Task: estimate the DFT-r2SCAN result for Sn2GeSi (C2) (remark: without LO-TO splitting).
Answer: maximum zone-center phonon frequency (no LO-TO splitting) 432 cm-1

Q: What does DFT-r2SCAN give for Mo2PdSi3 (Amm2) (on the lattice of Mo2GeSi3) (remark: without LO-TO splitting)?
A: The maximum zone-center phonon frequency (no LO-TO splitting) is 345 cm-1.

In experiments on unstrained ZnTe (zinc blende, F-43m), the highest zone-centre phonon is 177 cm⁻¹ (single crystal, 300 K, off-resonance Raman).
Task: estimate the PBEsol+D3(BJ) result for hexagonal zinc telluride (P63mc, #186) (+2% biaxial strain in the (11-20) plane) (remark: without LO-TO splitting).
Answer: maximum zone-center phonon frequency (no LO-TO splitting) 196 cm-1

Q: What does DFT-HSE06 give for Ru2BaAsP (I4mm, #107) (remark: without LO-TO splitting)?
A: The maximum zone-center phonon frequency (no LO-TO splitting) is 373 cm-1.

Task: estimate the GFN1-xTB (tight binding) result for SnPt7 (Fm-3m, #225) (remark: without LO-TO splitting).
Answer: maximum zone-center phonon frequency (no LO-TO splitting) 177 cm-1

Q: What does DFT-HSE06 give for Li2BeSiTe4 (I-4) (remark: without LO-TO splitting)?
A: The maximum zone-center phonon frequency (no LO-TO splitting) is 450 cm-1.

Q: What does DFT-HSE06 give for ZnNi4La (Cmmm, #65) (on the lattice of LaPd4Zn) (remark: without LO-TO splitting)?
A: The maximum zone-center phonon frequency (no LO-TO splitting) is 177 cm-1.

Q: What does rVV10 give for ZnSn2O2Cl2 (C2/m, #12) (remark: without LO-TO splitting)?
A: The maximum zone-center phonon frequency (no LO-TO splitting) is 476 cm-1.

Task: estimate the DFT-r2SCAN result for Pt2Hf2Ca (I4/mmm, #139) (remark: without LO-TO splitting).
Answer: maximum zone-center phonon frequency (no LO-TO splitting) 188 cm-1

Q: What does PET-MAD-S 1.6 (machine-learned potential) give for InCs2P (Amm2, #38) (remark: without LO-TO splitting)?
A: The maximum zone-center phonon frequency (no LO-TO splitting) is 246 cm-1.

Q: What does DFT-r2SCAN give for Pt2Ti2GeSi (R3m, #160) (-3% biaxial strain in the (0001) plane) (remark: without LO-TO splitting)?
A: The maximum zone-center phonon frequency (no LO-TO splitting) is 335 cm-1.

Q: What does rVV10 give for W3Ti2S4Se6 (P3m1, #156) (remark: without LO-TO splitting)?
A: The maximum zone-center phonon frequency (no LO-TO splitting) is 382 cm-1.

Task: estimate the DFT-HSE06 result for Au2Cs3I (Immm, #71) (-3% uniaxial strain along [001]) (remark: without LO-TO splitting).
Answer: maximum zone-center phonon frequency (no LO-TO splitting) 70 cm-1

Q: What does PET-OMAD-S (machine-learned potential) give for BaPdAs (P-6m2, #187) (remark: without LO-TO splitting)?
A: The maximum zone-center phonon frequency (no LO-TO splitting) is 207 cm-1.

Task: estimate the GFN1-xTB (tight binding) result for TaSi4C5 (P3m1, #156) (remark: without LO-TO splitting).
Answer: maximum zone-center phonon frequency (no LO-TO splitting) 793 cm-1

Q: What does SevenNet-l3i5 (machine-learned potential) give for ScZrMn4 (F-43m) (remark: without LO-TO splitting)?
A: The maximum zone-center phonon frequency (no LO-TO splitting) is 298 cm-1.

Task: estimate the DFT-HSE06 result for Sc2SeS (P63/mmc) (remark: without LO-TO splitting).
Answer: maximum zone-center phonon frequency (no LO-TO splitting) 369 cm-1

Task: estimate the DFT-HSE06 result for Mo3NbW (R3m, #160) (remark: without LO-TO splitting).
Answer: maximum zone-center phonon frequency (no LO-TO splitting) 256 cm-1

Q: What does DFT-PBEsol give for Al5Ga2P4Sb3 (R3m, #160) (+3% biaxial strain in the (11-20) plane) (remark: without LO-TO splitting)?
A: The maximum zone-center phonon frequency (no LO-TO splitting) is 415 cm-1.

Task: estimate the DFT-HSE06 result for Al3Ru2 (I4/mmm, #139) (remark: without LO-TO splitting).
Answer: maximum zone-center phonon frequency (no LO-TO splitting) 421 cm-1

Q: What does MACE-MPA-0 (machine-learned potential) give for PbCdSn2Se4 (Pmmm) (remark: without LO-TO splitting)?
A: The maximum zone-center phonon frequency (no LO-TO splitting) is 142 cm-1.

Q: What does AM05 give for Ag2MgTe2 (P-3m1, #164) (remark: without LO-TO splitting)?
A: The maximum zone-center phonon frequency (no LO-TO splitting) is 202 cm-1.

Q: What does PBE0 give for ZnMgKBO3Br2 (R3, #146) (remark: without LO-TO splitting)?
A: The maximum zone-center phonon frequency (no LO-TO splitting) is 1283 cm-1.

Q: What does DFT-PBEsol give for Cu2BaGeSe4 (I222, #23) (-0.75% biaxial strain in the (001) plane) (remark: without LO-TO splitting)?
A: The maximum zone-center phonon frequency (no LO-TO splitting) is 281 cm-1.

Q: What does DFT-r2SCAN give for Ba2AgO2F (R-3m) (remark: without LO-TO splitting)?
A: The maximum zone-center phonon frequency (no LO-TO splitting) is 535 cm-1.

Task: estimate the DFT-PBEsol result for InGaAsN (P3m1, #156) (remark: without LO-TO splitting).
Answer: maximum zone-center phonon frequency (no LO-TO splitting) 580 cm-1

Task: estimate the DFT-r2SCAN result for V2RbCsN4 (F-43m, #216) (-2% uniaxial strain along [110]) (remark: without LO-TO splitting).
Answer: maximum zone-center phonon frequency (no LO-TO splitting) 1072 cm-1

Task: estimate the r²SCAN+rVV10 result for PtWZrS6 (P3m1, #156) (remark: without LO-TO splitting).
Answer: maximum zone-center phonon frequency (no LO-TO splitting) 382 cm-1

Task: estimate the DFT-PBEsol result for Al4Pt3Co (R3, #146) (at 1.5 GPa) (remark: without LO-TO splitting).
Answer: maximum zone-center phonon frequency (no LO-TO splitting) 378 cm-1

Q: What does DFT-PBEsol give for Ga4P2AsSb (P3m1) (+1% uniaxial strain along [1-100]) (remark: without LO-TO splitting)?
A: The maximum zone-center phonon frequency (no LO-TO splitting) is 358 cm-1.

Q: What does SG4 give for δ-hafnium nitride (+5.4% shear strain between [110] and [001]) (remark: without LO-TO splitting)?
A: The maximum zone-center phonon frequency (no LO-TO splitting) is 517 cm-1.

Q: What does DFT (LDA) give for CrTa3 (P4/mmm, #123) (+2% biaxial strain in the (100) plane) (remark: without LO-TO splitting)?
A: The maximum zone-center phonon frequency (no LO-TO splitting) is 259 cm-1.